Simulation summary

PbTa3S6 [No. 193] | DFT (r2SCAN) | calculated band gap 0.00 eV; vs experimental value: band gap = 0 eV (a metal, no gap)
Ti2NbAl [Cmcm], (010) surface | DFT (r2SCAN) | work function 4.53 eV
MgBe2N2 [P-3m1] | r2SCANh | electronic part of the relative permittivity (ε_el) 4.28 | frequency of the lowest Γ-point optical mode 333 cm^-1 | frequency of the highest optical mode at the Γ point (LO–TO splitting included) 995 cm^-1
ScZr2Ga2 [No. 127] | DFT (r2SCAN) | theoretical density 6.08 g/cm3 | formation energy with respect to competing phases 9 meV atom⁻¹ | E_coh per atom 4.84 eV/atom | DOS at E_F 0.80 per eV per atom